Calculated properties

- AlNb2C2 in Immm: MACE-MPA-0 (machine-learned potential) volume per atom 12.5 Å3/atom
- CdZn2HgSSe3 in Cm, -0.75% biaxial strain in the (001) plane: PET-OMat-S (machine-learned potential) (remark: without LO-TO splitting) highest phonon wavenumber at q = 0 (without LO–TO splitting) 258 cm⁻¹
- Au3Rb2KCs3Cl3 in Cm: HSE computed E_gap 3.30 eV
- α-ZnP2 in P43212, +1.5% shear strain between [001] and [100]: GGA-PBEsol static dielectric constant ε0 11.1; vs lab value: unstrained ZnP2 (P21/c): static permittivity 9.3 (along c)